wurtzite BP by DFT-LDA → volume 11.4 Å³/atom [experimental value: BP (F-43m): volume = 11.68 Å³/atom (diffraction)]
BiSCl (space group P3m1) by rev-vdW-DF2 → volume 28.0 Å³/atom [experimental value: BiSCl (Pnma): volume = 25.33 Å³/atom (diffraction)]
SiC (space group P4$_2$/mnm), -1.6% biaxial strain in the (001) plane by EDIP (force field) → volume 11.1 Å³/atom [experimental value: unstrained SiC (R3m): volume = 10.33 Å³/atom (diffraction)]
MgCd2Sc6Zn3 (space group Cmmm) by DFT (PBEsol) → volume 19.7 Å³/atom